When a copper-on-silver substitution in delafossite AgAlO₂ (R3̄m) (substituted fraction x = 1/7) is calculated with PBE+D3, the calculated largest Eg near the Fermi energy is 1.369 eV and the calculated energy gap between occupied and unoccupied states is 1.369 eV. As measured, undoped AgAlO2 (R-3m) has an optical gap of 3.6 eV (powder, diffuse reflectance). When RuCoNiGe₆ (P3m1) is calculated with DFT-r2SCAN, the mean density of states in a window of roughly ±0.4 eV centred on EF is 0.434 states/eV per atom.